Computed values

formula, symmetry, system, functional, remark, result, experiment
GaVO2, C2/m, -, r2SCAN+U, -, volume per atom 11.5 Å³ per atom, -
La4O4Se3, No. 38, -, r2SCAN, -, volume per atom 21.2 Å³ per atom, volume = 21.19 Å³/atom (diffraction)
LiNiFeO4, C2/c, -, r2SCAN+U, -, crystallographic density D_x 4.49 g cm⁻³; formation energy ΔE_cp relative to the most competing phases 63 meV/atom, -
Pt5Cu, No. 65, -, r2SCAN, -, elongation of the equilibrium morphology 1.03; Wulff shape flatness 1.01; area-weighted mean surface energy from the Wulff construction 1.82 J/m2; energy of formation of a 5 nm nanocrystal 0.120 eV per atom; degree of sphericity of the equilibrium crystal habit 0.93, -
cubic Laves phase TiCr2, -, -, r2SCAN, -, volume per atom 13.2 Å³ per atom, TiCr2 (P63/mmc): volume = 14.05 Å³/atom (diffraction)
AgCu3Al4Te8, No. 1, -, r2SCAN+rVV10, -, B_0 57 GPa, -
Ti5VC6, No. 12, interstitial F atom (F(i)), r2SCAN, "with one C atom pushed out of its site, with the framework broken", binding energy of a single interstitial F atom 0.96 eV, -
Ga2SiS, No. 115, -, r2SCAN, -, magnetic moment per atom 0.00 μB/atom, -
InAlN2, Pna21, -, HSE06, -, calculated smallest valence-to-conduction band separation at the same k-point 2.81 eV; calculated energy gap including spin-orbit interaction 2.81 eV, "Al0.5In0.5N (alloy, wurtzite, P63mc): optical gap = 2.56 eV (film, sputtered on sapphire, degenerate n-type 10^20-10^21 cm-3, Burstein-Moss shifted)"
CuAlTe2 (copper aluminum ditelluride), No. 122, -, "the study of doping limits (r2SCAN+rVV10, against HSE06's band edges)", -, "depth of the n-type pinning level below the bottom of the conduction band 1.44 eV; p-type pinning level E_pin − E_VBM -0.33 eV; lower of the two doping limits, each measured into the gap from its band edge -0.33 eV", -
ZnBe3Te4, No. 215, -, r2SCAN+rVV10, -, hydrogenic donor binding energy 59.5 meV; donor Bohr radius 13.8 Å; total (electronic + ionic) dielectric constant ε_0 for screening of a point charge 8.8, -
Mg4Se3S, No. 160, Cu-for-Mg substitution (CuMg), "the study of a defect (r2SCAN+rVV10, against HSE06's band edges)", -, defect formation energy at mid-gap under the most favorable growth conditions 0.61 eV, -
CuInTeS, Cc, -, r2SCAN, -, crystallographic density D_x 5.53 g cm⁻³; formation energy ΔE_cp relative to the most competing phases 26 meV/atom; cohesive energy per atom 3.36 eV per atom, -
Y8C3O2, No. 12, (110) surface, LDA, -, workfunction 3.14 eV, -
LaZnSbO, No. 129, -, r2SCAN+rVV10, -, magnetic moment per atom 0.00 μB/atom, -
Rh2BiSb, P-6m2, -, r2SCAN+rVV10, -, B_0 147 GPa, -